Crystal; Symmetry; System; Theory; Remark; Result; experiment
Mn2CoAgSb2; R3m; -; GGA-PBE; -; volume 19 Å3/atom; -
delafossite CuRhO2; R-3m; under biaxial strain of +1.5% in the (0001) plane; GGA-PBEsol; -; volume 12 Å3/atom; unstrained CuRhO2 (R-3m): volume 11.71 Å³/atom (diffraction)
HfTi3O8; P2/m; under biaxial strain of -0.5% in the (001) plane; SevenNet-0 (machine-learned potential); -; "E(ε) − E(0) 0.485 meV per atom; avg. in-plane stress (+ = tension) -1.387 GPa"; -
AuGaBi2; P4/mmm; -; DFT-LDA; doubtful; "density of states N(E) averaged over approximately E_F ± 0.2 eV 0.453 states/eV per atom; mean Fermi velocity ⟨v_F⟩ 9.713 10⁵ m/s"; -
MgCuPCl; Pmm2; 6 GPa; LDA (VWN); -; "density of states N(E) averaged over approximately E_F ± 0.2 eV 0.213 states/eV per atom; mean Fermi velocity ⟨v_F⟩ 5.172 10⁵ m/s"; -
InGa3As4; Cm; -; GGA-PBE; -; "shortest As–X distance (X in the first shell) 2.478 angstrom; longest As–neighbour distance in the first coordination sphere 2.642 angstrom"; -
PdFe; R-3m; on the lattice of NiFe; GGA-PBEsol; -; "density of states N(E) averaged over approximately E_F ± 0.2 eV 0.945 states/eV per atom; mean Fermi velocity ⟨v_F⟩ 3.913 10⁵ m/s; near-E_F spin polarization -5.44 %; largest single-site spin moment (m_max) 2.473 μ_B; unscreened plasma energy averaged over polarisation directions 7.497 eV; in-plane Drude plasma frequency 7.970 eV"; unstrained PdFe (CuAu (L1_0) type, ordered, P4/mmm): ordered moment 2.9 μB (for Fe, extrapolated to 0 K, neutron diffraction and magnetization)
TaReS2Te2; P-6m2; -; PET-OMat-S (machine-learned potential); doubtful: it includes the strain energy of another functional's geometry; formation energy -0.4 eV atom⁻¹; -
Ti3Co20C6; Fm-3m; -; GGA-PBE; -; total magnetic moment per atom 0.5 μ_B/atom; -
MgCd2ZnTe4; Pm; 3 GPa; RPBE; -; computed minimum vertical band gap 1.380 eV; -
HfWCTi; R3m; -; MACE-MPA-0 (machine-learned potential); -; "G_Hill 51.60 GPa; VRH-averaged elastic modulus E 139.9 GPa; elastic tensor component C11 295.2 GPa; elastic tensor component C12 115.7 GPa; elastic tensor component C13 92.49 GPa; elastic tensor component C33 265.8 GPa"; -
Zn2InPO2; I4/mmm; -; GGA-PBEsol; -; volume 15 Å3/atom; -
KYGa2Sb2; Pmm2; 3 GPa; r²SCAN; -; density of states N(E) averaged over approximately E_F ± 0.2 eV 0.309 states/eV per atom; -
TiC; P3m1; -; rVV10; -; formation energy 0.2 eV atom⁻¹; TiC (NaCl type, Fm-3m): formation enthalpy -185 kJ/mol (298 K)
Y2InGaSe6; P-6m2; at 16 GPa; GGA-PBE; -; computed electronic band gap 0.0 eV; -
LuCoNiO4; R3m; -; PET-OMat-S (machine-learned potential); -; "G_Hill 49.63 GPa; VRH-averaged elastic modulus E 133.2 GPa; elastic tensor component C11 194.3 GPa; elastic tensor component C12 116.0 GPa; elastic tensor component C13 107.7 GPa; elastic tensor component C33 213.4 GPa"; -
WMoS4; -; sheet, -1.5% biaxial strain in its plane; LDA+SOC; -; computed minimum vertical band gap 1.637 eV; -
cubic BAs; -; -; PET-OMat-S (machine-learned potential); -; volume 14 Å3/atom; volume 13.63 Å³/atom (diffraction)
MoO3; -; two-dimensional crystal, ε_biax = +0.75% in plane; GGA-PBEsol; -; "orientationally averaged effective hole mass (harmonic average) 1.210 m0; E(ε) − E(0) 0.760 meV per atom; avg. in-plane σ_2D (tension > 0) 1.260 N/m"; -
Y3Al4N7; C2/m; -; GGA-PBE; doubtful: it includes the strain energy of another functional's geometry; formation energy -1.3 eV atom⁻¹; -
FeSO4; Pnma; under uniaxial strain of +1% in the [001] direction; GGA-PBEsol; doubtful: the gap is so narrow that the bands may be crossed or inverted; computed electronic band gap 0.0 eV; -
SbZn3; Pm-3m; -; PET-OMAD-S (machine-learned potential); -; volume 18 Å3/atom; -
LuAlO3; P63/mmc; (10-10) biaxial strain, ε_∥ = -1.5%, ε_⊥ = 0; r²SCAN; -; "E(ε) − E(0) 8.482 meV per atom; avg. in-plane stress (+ = tension) -7.472 GPa"; -
Pb2HfTiO6; P4mm; under biaxial strain of -1% in the (001) plane; GGA-PBE; doubtful; electron effective mass 1.06 m0; -
Sr2TiRuO6; P4/mbm; -; WC; -; total magnetic moment per atom 0.1 μ_B/atom; -
Cd3ZnSe2Te2; P3m1; under uniaxial strain of -3% in the [0001] direction; GGA-PBE; -; computed minimum vertical band gap 0.197 eV; -
CuMo3; R-3m; -; LAK; doubtful: it includes the strain energy of another functional's geometry; formation energy 0.4 eV atom⁻¹; -
Ge3C; P3m1; -; LDA+SOC; -; "density of states N(E) averaged over approximately E_F ± 0.2 eV 0.189 states/eV per atom; mean Fermi velocity ⟨v_F⟩ 4.357 10⁵ m/s"; -
LiIn; Fd-3m; -; RPBE; -; "density of states N(E) averaged over approximately E_F ± 0.2 eV 0.225 states/eV per atom; mean Fermi velocity ⟨v_F⟩ 6.498 10⁵ m/s"; -
InBSb2; P-4m2; -; WC; -; computed electronic band gap 0.0 eV; -
ZrTiS2Se2; P3m1; under biaxial strain of -2% in the (0001) plane; PBE+D3(BJ); -; strain along the (0001) plane normal 1.385 %; -
Ba2ZrTiO6; Pmm2; under uniaxial strain of +0.75% in the [001] direction; WC; -; electron effective mass 0.68 m0; -